LuYZrTa (Pmm2) by DFT (r2SCAN) → volume 25 Å³/atom
lead(II) titanate (P4mm, tetragonal) by DFT-PBE → calculated band gap 1.6 eV
2H β-gallium monoselenide by LAK → calculated band gap 1.7 eV; vs expt.: band gap 1.92 eV (powder, diffuse reflectance)
Ta3Nb3As2P4 (Cm, monoclinic), under biaxial strain of -3% in the (001) plane by DFT-PBE → calculated band gap 0.0 eV